Calculated properties

We ran hybrid DFT (HSE06) on Bi substituting for Sn in Y3RhPd2Sn3 in P31m, No. 157 (1 in 9) (remark: doubtful: the cell isn't fully relaxed) and found that its electronic density of states near the Fermi level (within about 0.4 eV) is 0.300 states/eV per atom. When a neutral Sn vacancy in Ca5Au2Sn in Fmmm, No. 69 (32-atom cell) is calculated with TM, the electronic density of states near the Fermi level (within about 0.4 eV) is 0.681 states/eV per atom. When RbAuI4O12 in C2, No. 5 is calculated with MS-B86bl, the calculated maximum gap around the Fermi energy is 2.575 eV and the calculated energy of the lowest unoccupied state relative to the highest occupied state is 2.575 eV. When it is measured, the band gap is 2.5 eV. We ran DFT (r2SCAN) on Ag3AsS3 in R3c and found that its unit-cell parameter a is 10.71 Å, its cell length c is 9.160 Å, its volumetric mass density is 5.415 g/cm3, its average nearest-neighbor distance is 2.349 Å and its average distance between As and its 3 nearest neighbours is 2.284 Å. In experiments on it, a = 10.77, c = 8.67 Å (proustite) and the density is 5.49 g/cm³ (trigonal).